Computed values

[PBE+D3(BJ)] GaTe (R3m), sheet, 4 layers: hole mass (harmonic mean over directions) = 1.031 m_e
[r2SCAN] CaZn2Sb2 (P-3m1, #164): density of states within about 0.4 eV of the Fermi level = 0.030 states/eV per atom
[PET-MAD-S 1.6 (machine-learned potential)] ordered MoAs0.5P0.5(010) surface (Pmc2_1, #26), 6.4 Å thick film: surface energy = 2.33 J/m2
[optB88-vdW] TiTaAl4(010) surface (Amm2, #38), 3.9 Å thick film (remark: doubtful: it includes the strain energy of another functional's geometry): surface energy = 1.86 J/m2
[LDA] niobium(IV) selenide (NbSe2) (P6_3/mmc, #194), free-standing 2D crystal, thickness of 2 layers: cleavage energy = 0.38 J/m2
[r2SCAN+D3(BJ)] stishovite (SiO2) (P42/mnm): calculated widest gap near the Fermi level = 6.432 eV, calculated gap between filled and empty levels = 6.432 eV; vs observed: optical gap 8.75 eV (single crystal, 290 K, optical absorption threshold)
[PBEsol] cubic dimagnesium stannide(111) surface, 7.8 Å thick film: ionization energy = 3.55 eV
[PET-OMAD-S (machine-learned potential)] YSc2AlGa2N6 (Pmm2, #25) (remark: doubtful: the cell and its end members may not have kept one structure): energy of mixing from YSc3Ga2N6 and YAl3Ga2N6 in the Pmm2 structure = 18.74 meV/atom
[r2SCAN] 2H-stannic sulfide: calculated smallest direct gap = 2.248 eV; vs observed: smallest direct gap 2.88 eV (CdI2 type, single crystal, forbidden direct transitions, optical absorption)
[PBE] W2MoSi6 (Fmmm), Cr substituting for W, 1 in 6: substitution energy = 0.16 eV
[RPBE] ZrTiO4 (Pmma), (100) surface, 3.9 Å film (remark: doubtful: it includes the strain energy of another functional's geometry): surface energy = 0.44 J/m2
[HSEsol] anti-CdCl2-type Cs2O (R-3m), (11-20) surface, 8.2 Å film: electron affinity = 0.96 eV; vs observed: Cs2O (R-3m): electron affinity 0.6 eV (approximate)
[PBE0@PBE] ordered Mg0.5Zn0.5O(11-20) surface (R-3m, #166), 9.0 Å thick film: calculated band gap = 3.60 eV; vs observed: Mg0.5Zn0.5O (alloy): band gap 4.5 eV (film)
[PET-OMat-S (machine-learned potential)] Zr3GeSi2N8 (Pm, #6): formation energy = -1.00 eV/atom
[PBE] Ti2ZnSn(110) surface (Pmmm, #47), 7.1 Å thick film: work function = 3.86 eV
[PBE] Ni3Fe (Pmmn), (100) surface, 8.1 Å film: work function = 4.99 eV
[PET-OMat-S (machine-learned potential)] SrGeMoO6 (P312): volume = 13.8 Å³/atom
[vdW-DF] H2CoO2 (C2/m, #12), substitutional iron on the cobalt site (Fe_{Co}), 1 of 10 replaced: net spin moment of the cell = 1.037 μB, largest spin moment on one atom = 3.686 μB
[SevenNet-0 (machine-learned potential)] NiZnInSb(11-20) surface (P3m1, #156), 6.4 Å thick film: surface energy = 0.60 J/m2
[r2SCAN] LiPd7 (Fm-3m, #225), neutral vacancy on the lithium sublattice (V_{Li}), 32 atoms/cell (remark: doubtful): density of states within about 0.4 eV of the Fermi level = 1.175 states/eV per atom
[SevenNet-l3i5 (machine-learned potential)] Fe6Al2C (P4/mmm), Mo substituting for Fe (14-fold site), 1 in 24: substitution energy = 1.07 eV
[r2SCAN+D3(BJ)] ordered InSe0.5S0.5 (R3m, #160), substitutional antimony on the sulfur site (Sb_{S}) (site 1 of 2), 1 of 8 replaced: lattice constant a = 4.003 Å, lattice constant c = 49.24 Å, mean distance from the doped site to its 3 nearest neighbours = 2.737 Å, change in volume per atom = 1.976 %
[r2SCAN] WMoIrCo5 (Amm2): density of states within about 0.4 eV of the Fermi level = 0.642 states/eV per atom, spin polarisation near the Fermi level = -0.17 %, largest spin moment on one atom = 1.135 μB
[MACE-MPA-0+D3(BJ) (machine-learned potential)] BiSbSe2Te (R3m, #160): bulk modulus = 37 GPa; vs observed: BiSbSe2Te (alloy, R-3m): bulk modulus 46.5 GPa (high-pressure X-ray diffraction)
[HSE06@PBE] Na2ZnGeO4(010) surface (C2/m, #12), 7.6 Å thick film: calculated smallest direct gap = 3.046 eV
[LDA] 1T-nickel ditelluride (remark: doubtful: it includes the strain energy of another functional's geometry): formation energy = -0.23 eV/atom; vs observed: formation enthalpy -21 kcal/mol (298 K)
[HSE06] MnAlO3 (P-1), Sn substituting for Mn, 1 in 6: calculated gap between filled and empty levels = 1.861 eV, net spin moment of the cell = 5 μB, largest spin moment on one atom = 4.012 μB
[PBEsol] rocksalt scandium(III) nitride(001) surface (Fm-3m, #225), 11.2 Å thick film: mean distance to the nearest neighbour = 2.184 Å, distance between the film's outermost nuclei = 8.828 Å, shortest distance between two atoms = 2.162 Å
[SCAN] MgGeN2 (P3m1), (11-20) surface, 6.4 Å film (remark: doubtful: it includes the strain energy of another functional's geometry): surface energy = 1.32 J/m2
[PBE] Sr4As2O(100) surface (I4/mmm, #139), 7.3 Å thick film: work function = 2.93 eV
[LDA] lithium metatantalate (LiTaO3) (P4/mbm, #127): formation energy = -2.96 eV/atom; vs observed: LiTaO3 (hexagonal, R3c): formation enthalpy -1419.2 kJ/mol, or -2.9418 eV/atom (298 K)
[PBE+D4] zinc-blende GaSb (F-43m) (remark: doubtful: the k-mesh, or the interpolation on it, may be too coarse): Young's modulus (Hill average) = 70.31 GPa, elastic constant C11 = 71.65 GPa, elastic constant C12 = 32.17 GPa, Poisson's ratio (Hill average) = 0.241, longitudinal speed of sound in a polycrystal = 3.860 km/s, elastic Debye temperature = 243.6 K; vs observed: Young's modulus 76 GPa (cubic, 298 K), C11 88.3 GPa (zincblende, 300 K), C12 40.23 GPa (single crystal, 300 K), Poisson's ratio 0.3 (sphalerite), longitudinal speed of sound 4.3 km/s, Debye temperature 269 K (cubic, 300 K)